- Ti2MoRu3 [P4/mmm, tetragonal]: PET-OMAD-S (machine-learned potential) atomic volume 14.2 Å^3/atom
- ScMnNi2P2 [Pmn2_1, orthorhombic], +2% biaxial strain in the (001) plane: SevenNet-0 (machine-learned potential) atomic volume 13.0 Å^3/atom
- SnSi2O6 [C2, monoclinic], -2.4% biaxial strain in the (100) plane: revPBE+D3(BJ) atomic volume 13.1 Å^3/atom
- ordered Mg0.5Zn0.5O [P3m1, trigonal], -1.5% biaxial strain in the (0001) plane: PBE atomic volume 12.2 Å^3/atom
- BaSrZr2O6 [Pmm2, orthorhombic], -1.2% uniaxial strain along [001]: MACE-MPA-0 (machine-learned potential) atomic volume 15.0 Å^3/atom
- TaNSe [P2_1/c, monoclinic], +0.8% uniaxial strain along [010]: PET-MAD-S 1.6 (machine-learned potential) atomic volume 14.7 Å^3/atom
- TiAlN2 [P3m1, trigonal]: PBEsol atomic volume 11.2 Å^3/atom
- ThVB4 [Cmmm, orthorhombic]: SevenNet-0 (machine-learned potential) atomic volume 10.9 Å^3/atom
- Zn2NiH4 [Cmmm]: PBEsol atomic volume 7.8 Å^3/atom
- Sc2InAlN4 [Pmmm, orthorhombic]: PBEsol atomic volume 10.9 Å^3/atom
- ordered Hg0.5Zn0.5S [P6_3mc, hexagonal], +2.4% uniaxial strain along [11-20]: MACE-MPA-0+D3(BJ) (machine-learned potential) atomic volume 22.7 Å^3/atom
- PrSmO3 [P3m1]: PBEsol atomic volume 14.3 Å^3/atom
- NaAgCl2 [P4/mmm]: PBE atomic volume 22.8 Å^3/atom
- Zr3NbO8 [R-3m]: MACE-MPA-0 (machine-learned potential) atomic volume 11.2 Å^3/atom
- ZrSe2 [P-3m1, trigonal]: LDA atomic volume 24.0 Å^3/atom
- Sr2MgWO6 [I4/m, tetragonal], at 20 GPa: PBE atomic volume 11.3 Å^3/atom
- InNO4 [P3_221, trigonal], -3% uniaxial strain along [11-20]: SevenNet-0 (machine-learned potential) atomic volume 11.0 Å^3/atom
- Nb3AsP2 [Cm], Cm order with 42% unlike pairs: SevenNet-0 (machine-learned potential) atomic volume 16.9 Å^3/atom
- CaCdO2 [P4/mmm, tetragonal]: PBEsol atomic volume 13.2 Å^3/atom
- RbCaInP2 [P-4m2, tetragonal], +1.2% biaxial strain in the (001) plane: PBE atomic volume 36.0 Å^3/atom
- Sn2SSeTe2 [C2/m]: PBE atomic volume 30.3 Å^3/atom
- NaBi2NbO6 [P4mm, tetragonal]: SevenNet-l3i5 (machine-learned potential) atomic volume 15.2 Å^3/atom
- Zr2Al [I4/mcm, tetragonal], -0.5% biaxial strain in the (001) plane: PBEsol atomic volume 20.3 Å^3/atom
- Sn2Pt2S7Se [P3m1], -0.75% biaxial strain in the (0001) plane: PBE+D3(BJ) atomic volume 20.3 Å^3/atom
- HfZr [Pm-3m]: PBE atomic volume 22.5 Å^3/atom
- SnSiO4 [C2221]: PBE atomic volume 17.5 Å^3/atom
- CdGeO3 [R-3c], -2% biaxial strain in the (0001) plane: MACE-MPA-0 (machine-learned potential) atomic volume 10.5 Å^3/atom [experimental value: unstrained CdGeO3 (C2/c): volume 12.98 Å³/atom (diffraction)]
- TiPdSi2 [Pmc2_1, orthorhombic], -1% biaxial strain in the (100) plane: PET-OMat-S (machine-learned potential) atomic volume 14.8 Å^3/atom
- Li2SbNbO6 [R-3]: PET-OMat-S (machine-learned potential) atomic volume 10.9 Å^3/atom
- La3Ti2N3O4 [I-4m2], -1% uniaxial strain along [110]: PBE atomic volume 13.4 Å^3/atom
- ScYO3 [P63/mmc], at 9 GPa: PBE atomic volume 13.5 Å^3/atom
- BaSrHfZrO6 [F-43m, cubic], +1% biaxial strain in the (001) plane: r2SCAN atomic volume 14.6 Å^3/atom